Simulation summary

| Compound | Space group | Case | Functional | Remark | Highest optical phonon frequency at Γ [cm^-1] | experimental value |
|---|---|---|---|---|---|---|
| CO2 (carbon dioxide) | Pbcn | under 3 GPa pressure | vdW-DF3-opt2 | without LO-TO splitting | 2416 | CO2 (alpha-CO2 (cubic), Pa-3): highest zone-centre phonon 2344 cm⁻¹ (film, 65 K, infrared transmission spectroscopy) |
| Au2MgSiS3Se | Cm | - | PET-OMat-S (machine-learned potential) | without LO-TO splitting | 463 | - |
| Mg3Y3CuSi2 | P-62m | - | DFT (r2SCAN) | without LO-TO splitting | 300 | - |
| Fe3Pd | Immm | - | DFT (PBEsol) | without LO-TO splitting | 278 | - |